SevenNet-l3i5 (machine-learned potential) predicts that Nb2Mo5 (space group I4/mmm, no. 139) (uniaxial ε_[110] = +1.6%, ε_⊥ = 0) has a strain energy per atom of 3.386 meV/atom and a uniaxial stress σ (positive in tension) of 4.020 GPa.
r2SCAN gives C13H11Br2N2Sb (space group Cm, no. 8) (ε_biax = +2% in the (001) plane) a lattice constant a of 8.173 angstrom, a lattice parameter b of 16.92 angstrom, a lattice parameter c of 5.623 angstrom, a density ρ of 2.051 g cm⁻³, a mean NN distance of 1.289 angstrom and a shortest N–neighbor distance in the first coordination shell of 1.327 angstrom. Measurements on C13H11Br2N2Sb (Cm) find a = 7.781, b = 16.546, c = 5.573 Å (single crystal, 120 K, single-crystal X-ray diffraction, on the paper's own axes).
PBEsol gives BaBiLiSSe2 (space group Cmcm, no. 63) an average electron effective mass of 0.30 m_0.
rev-vdW-DF2 predicts that cinnabar (HgS) (ε_biax = +1.5% in the (11-20) plane) has a mean atomic volume of 25.1 Å³/atom. Measurements on unstrained HgS (P3221) find a volume of 23.55 Å³/atom (diffraction).
LDA gives PbTl2Se2O8 (space group R-3m, no. 166) (remark: doubtful: it includes the strain energy of another functional's geometry) an E_form of -1.09 eV atom⁻¹.
PET-MAD-S 1.6 (machine-learned potential) gives InGaAlAs3 (space group I4mm) an E_form of -0.17 eV atom⁻¹.
r2SCAN gives Ta6W5Co (space group Immm, no. 71) a density ρ of 17.41 g cm⁻³, a mean NN distance of 2.758 angstrom, a lattice constant a of 4.531 angstrom, a lattice parameter b of 6.399 angstrom, a lattice parameter c of 13.58 angstrom and an average of the 8 shortest interatomic distances from the Co site of 2.762 angstrom.
PBEsol predicts that CdOsBr6 (space group R-3, no. 148) has an E_form of -0.49 eV atom⁻¹.